Calculated properties

r²SCAN predicts that tetragonal SrCu2F8 [I422, tetragonal] has a formation enthalpy of -2.3 eV/atom.
r²SCAN gives rhombohedral Ca3Pd2 [R-3, rhombohedral] (at 300 K) a frequency below which phonons contribute 50% of κL of 33 cm-1 and a frequency below which phonons contribute 90% of κL of 83 cm-1.
r²SCAN gives double perovskite Sr2CdTeO6 a computed minimum direct band gap with spin-orbit coupling of 2.66 eV. In the lab, it shows a band gap of 3.8 eV (powder, diffuse reflectance).
r2SCAN+U gives trigonal Mg2MnF6 [P-31m, trigonal] (at 600 K) an a-axis lattice thermal conductivity of a single 100 nm grain of 3.8 W/mK, a κL along b in a single 100 nm grain of 3.8 W/mK and a lattice thermal conductivity κL of an individual 100 nm crystallite along the c axis of 2.8 W/mK.
r²SCAN predicts that trigonal LaScIrO6 [P-31c, trigonal] (remark: without LO-TO splitting) has a maximum zone-center phonon frequency (no LO-TO splitting) of 725 cm-1.
r2SCAN+SOC predicts that holes in monoclinic AgGaP2S6 [C2, monoclinic] has a maximum PF/τ at 300 K of 14 ×10¹⁰ W/(m K² s), a maximum PF/τ at 600 K of 25 ×10¹⁰ W/(m K² s) and a maximum PF/τ at 900 K of 30 ×10¹⁰ W/(m K² s).
r2SCAN+rVV10 predicts that tetragonal Ga2TeSe2 [I41md, tetragonal] has a square root of the c-axis mean-square displacement (MSD) of Ga at 298 K of 0.117 Å, an rms displacement of Ga perpendicular to c at 298 K of 0.116 Å, a square root of the c-axis mean-square displacement (MSD) of Te at 298 K of 0.126 Å, an rms displacement of Te perpendicular to c at 298 K of 0.158 Å, a square root of the c-axis mean-square displacement (MSD) of Se at 298 K of 0.113 Å and an rms displacement of Se perpendicular to c at 298 K of 0.113 Å.
r2SCAN+SOC predicts that orthorhombic Sr2CaAs2 [Ibam, orthorhombic] has a Sa (undoped, 900 K) of -811 μV K⁻¹, a b-axis Seebeck coefficient αb (undoped, T = 900 K) of 304 μV K⁻¹ and an intrinsic Seebeck coefficient along the c axis at 900 K of 224 μV K⁻¹.